Q: What does HSE06 give for Ca3SrSe4 (space group P-3m1)?
A: The calculated least direct gap is 3.44 eV and the calculated band gap with spin-orbit coupling is 3.02 eV.

Q: What does r²SCAN give for TaAg2KS4 (space group Ama2)?
A: The volume is 28 Å³ per atom.

Task: estimate the r²SCAN result for Ta6V13WS38 (space group P-3).
Answer: volume 19 Å³ per atom

Task: estimate the r²SCAN result for GaAgZrSc (space group F-43m).
Answer: shear modulus 24 GPa and Young's modulus 67 GPa

Task: estimate the r2SCAN+U result for AlNi2Mg3Li2O8 (space group P-1).
Answer: volume 9 Å³ per atom

Q: What does r²SCAN give for the (310) surface of TiBi2O5 (space group Cmc21)?
A: The surface energy is 0.6 J/m².

Q: What does the study of doping limits (r2SCAN, against HSE06's band edges) give for Zn2AlSiPSe4 (space group C2221)?
A: The n-type doping limit below the conduction-band bottom is 0.94 eV, the p-type doping limit above the valence-band top is 0.86 eV and the lower doping limit is 0.86 eV.

Task: estimate the r2SCAN+rVV10 result for Cu2SiS3 (space group Cmc21).
Answer: density 4.03 g/cm³, energy above competing phases 6 meV/atom and cohesive energy 4.27 eV/atom
Measurements on Cu2SiS3 (Cmc21) find a density of 3.81 g/cm³ (high-temperature form).

Q: What does G₀W₀@r2SCAN give for Ruddlesden-Popper Ti2Ca3O7 (start: r²SCAN)?
A: The least direct gap by G0W0 from r2SCAN is 4.53 eV and the excess of the least direct gap over the band gap by G0W0 from r2SCAN is 0.06 eV.
As measured, Ti2Ca3O7 (Cmc21) has a band gap of 3.94 eV (single crystal, 300 K, optical absorption).

Q: What does r²SCAN give for TiCu3O4 (space group C2/m)?
A: The density is 5.30 g/cm³, the energy above competing phases is 34 meV/atom and the cohesive energy is 5.06 eV/atom.

Task: estimate the RPBE result for Ga3Pt5 (space group Cmmm) (compare: mixture).
Answer: volume in RPBE 15.60 Å³ per atom and formation energy in RPBE -0.541 eV per atom
When it is measured, the volume is 14.74 Å³/atom (diffraction).

Q: What does r²SCAN give for CaLaSi2 (space group Amm2)?
A: The net magnetic moment is 0.0 μB per atom.

Task: estimate the HSE06 result for Bi16TiSi11O47(O2) (space group P1).
Answer: formation energy -2.0 eV per atom

Q: What does r²SCAN give for SnCa2O4 (space group Pbam)?
A: The mean surface energy of the equilibrium shape is 1.16 J/m², the share of the equilibrium shape on its main form of face is 37 %, the flatness of the equilibrium shape is 1.07, the elongation of the equilibrium shape is 1.44, the sphericity of the equilibrium shape is 0.90 and the formation energy of a 5 nm particle is -2.605 eV per atom.

Task: estimate the r²SCAN result for Nb2Se3 (space group P21/m).
Answer: density 6.80 g/cm³, energy above competing phases 38 meV/atom, cohesive energy 5.09 eV/atom and states at Fermi level 0.40 per eV per atom
As measured, Nb2Se3 (P21/m) has a density of 7.012 g/cm³ (Mo2S3 type, X-ray density, X-ray diffraction).

Q: What does HSE06 (on a learned potential's structures, which DFT didn't relax again where its forces were small, with any size correction from that potential's own relaxations, and in HSE06's lattice) give for GaAl3O6 (space group Imma) (ion: Cu, by: interstitial, directions: 1)?
A: The migration barrier for interstitial Cu along the easiest path, by HSE06 is 3.80 eV.